DFT results

Calculations on tetragonal Sr2HfTiO6 (strontium hafnium titanium oxide) (I4/m, No. 87) with DFT (PBEsol) (remark: doubtful) yield an electron effective mass of 0.77 mₑ.
With PBE+D3(BJ), we obtain for a 2D sheet of hexagonal Al2SeS (P63mc, No. 186) (3-layer stack) an electron effective mass of 0.50 mₑ.
Calculations on monoclinic Sb4S3Te3 (Cm, No. 8) with r2SCAN meta-GGA (remark: doubtful) yield an electron effective mass of 0.20 mₑ.
Calculations on tetragonal Ba6SiGeO10 (I-42m, No. 121) with vdW-DF yield an electron effective mass of 0.60 mₑ.
With DFT-LDA, we obtain for Cd2Hg2Zn4P4BrCl3 (Fmm2) an electron effective mass of 0.17 mₑ.
Calculations on monoclinic LaScNb2O8 (lanthanum scandium niobium oxide) (Cm, No. 8) with DFT (PBEsol) (remark: doubtful) yield an electron effective mass of 1.47 mₑ.
With DFT (PBEsol), we obtain for monoclinic LaYTa2O8 (lanthanum yttrium tantalum oxide) (C2, No. 5) an electron effective mass of 1.32 mₑ.
With PBEsol+U, we obtain for cubic Sr2ZnTeO6 (Fm-3m, No. 225) an electron effective mass of 0.25 mₑ.
With DFT-LDA, we obtain for rhombohedral Cu3TaSeS3 (R3m, No. 160) an electron effective mass of 1.10 mₑ.
Calculations on monoclinic Hf2GeSi3N8 (Pm, No. 6) with vdW-DF yield an electron effective mass of 0.56 mₑ.
With r²SCAN+rVV10, we obtain for a 2D sheet of alpha-MoO3 (1 monolayer) an electron effective mass of 0.64 mₑ.
With DFT (PBEsol), we obtain for orthorhombic Ba2BiSbO4Cl2 (Amm2, No. 38) an electron effective mass of 0.74 mₑ.
With PBE+D3(BJ), we obtain for monoclinic BiSbSe2I2 (P21/m, No. 11) an electron effective mass of 0.28 mₑ.
With rVV10, we obtain for orthorhombic MgCd2Pb3O6 (magnesium cadmium lead oxide) (Imm2, No. 44) (remark: doubtful: the gap is so narrow that the bands may be inverted) an electron effective mass of 0.32 mₑ.
With r²SCAN+rVV10, we obtain for a sheet of Hf2SSe3 (Pm) (2 layers) an electron effective mass of 0.38 mₑ.
With PBE+D3(BJ), we obtain for rhombohedral Pb3Si2GeCl18 (R32, No. 155) an electron effective mass of 3.84 mₑ.
Calculations on t-HfO2 with DFT (PBEsol) (remark: doubtful: the result may have an error that comes from the set-up or the analysis) yield an electron effective mass of 0.84 mₑ.
Calculations on a 2D sheet of Mo2S3Se with DFT (PBEsol) yield an electron effective mass of 0.48 mₑ.
With r2SCAN meta-GGA, we obtain for rhombohedral TlBiSeTe (R3m, No. 160) an electron effective mass of 0.12 mₑ.
Calculations on a 2D sheet of hexagonal InTe (indium telluride) (P-6m2, No. 187) (1 monolayer) with DFT-LDA (remark: doubtful) yield an electron effective mass of 0.14 mₑ.
With DFT (PBEsol), we obtain for tetragonal Cu2CdTiS4 (copper cadmium titanium sulfide) (I-42m, No. 121) an electron effective mass of 0.82 mₑ.
With DFT (PBE), we obtain for rhombohedral CdZn4S4Se (R3m, No. 160) an electron effective mass of 0.15 mₑ.
Calculations on La2YScO6 (Pm) with DFT (PBE) yield an electron effective mass of 0.66 mₑ.
Calculations on monoclinic SnPtS4 (tin platinum sulfide) (C2/m, No. 12) with rev-vdW-DF2 yield an electron effective mass of 0.41 mₑ.
Calculations on a 2D sheet of monoclinic SnSSe (P21/m, No. 11) (1 monolayer) with DFT-LDA (remark: doubtful) yield an electron effective mass of 0.33 mₑ.
With r2SCAN meta-GGA, we obtain for a sheet of Hf2Zr2S5Se3 (Cm) (1 layer) an electron effective mass of 0.40 mₑ.
Calculations on YSc2AlN4 (C2/m) with DFT (PBEsol) (remark: doubtful: the gap is so narrow that the bands may be inverted) yield an electron effective mass of 0.28 mₑ.
With r2SCAN meta-GGA, we obtain for monoclinic Al5In3P4As2Sb2 (Cm, No. 8) an electron effective mass of 0.17 mₑ.
With DFT (PBE), we obtain for AlPO4 (I-4) an electron effective mass of 0.55 mₑ.
With DFT (PBE), we obtain for cubic LaY3Al4O12 (lanthanum yttrium aluminum oxide) (Im-3m, No. 229) an electron effective mass of 0.50 mₑ.
With DFT (PBEsol), we obtain for monoclinic CdZnCl4 (cadmium zinc chloride) (C2/m, No. 12) an electron effective mass of 0.36 mₑ.
As measured, InGaP2 (alloy, F-43m) has an electron mass of 0.092 m_e (film, optically detected cyclotron resonance). With GLLB-SC, we obtain for CuAu-ordered InGaP2 an electron effective mass of 0.12 mₑ.